Calculated properties

Compound  Space group  Functional  Volume [Å³ per atom]  experimental value
Fe2F5  #10  DFT (r2SCAN)  11.4  -
Ag3LiTe2  #2  r2SCAN+rVV10  22.3  -
FeVO4  Pnc2  DFT (r2SCAN)  9.9  FeVO4 (Cmcm): volume 11.86 Å³/atom (diffraction)
Cu2Co15Y2  #5  DFT (r2SCAN)  12.7  -
Sr2BiNiO6  I4/m  DFT (r2SCAN)  12.9  -
ScNi4Rh  F-43m  DFT (PBEsol)  12.3  -
Al2PtLu  #63  DFT (PBEsol)  17.9  -
ZrB12  Fm-3m  DFT (PBE)  7.8  volume 7.81 Å³/atom (140 K, diffraction)
elpasolite CrNaK2F6  -  r2SCAN+U  14.0  volume 14.17 Å³/atom (293 K, diffraction)
U3Na2F12  #143  DFT (r2SCAN)  14.2  -
Rh9La2B6  #191  DFT (PBE)  14.1  -
IrLaH6  #205  DFT (r2SCAN)  9.4  -
Mn3Ni2O8  #212  r2SCAN+U  10.3  -
CuCoMn2As2  #122  DFT (r2SCAN)  15.1  -
ZrMnCu2Be2  Cmmm  DFT (r2SCAN)  12.8  -
BiO2  #13  DFT (r2SCAN)  14.6  BiO2 (P21/m): volume 23.80 Å³/atom (298 K, diffraction)